Computed values

PBEsol run on Cs3Ag2Br (space group P4/mmm) finished: heat of formation = -0.50 eV/atom
PBEsol run on NaBeSb (space group P-6m2) finished: modulus of rigidity (Hill average) = 19.40 GPa, Hill Young's modulus E_H = 49.26 GPa, elastic constant C11 = 121.9 GPa, elastic constant C12 = 34.41 GPa, elastic constant C13 = 4.08 GPa, elastic constant C33 = 43.59 GPa
HSE06 run on SrHg3F8 (space group Pm-3m) (remark: doubtful: it includes the strain energy of another functional's geometry) finished: alloy formation enthalpy from the Fm-3m parent compounds SrF2 and HgF2 = 4.904 meV per atom
LAK run on anti-CdCl2-type Y2C finished: volume = 23.7 Å^3/atom [experiment: volume = 22.71 Å³/atom (diffraction)]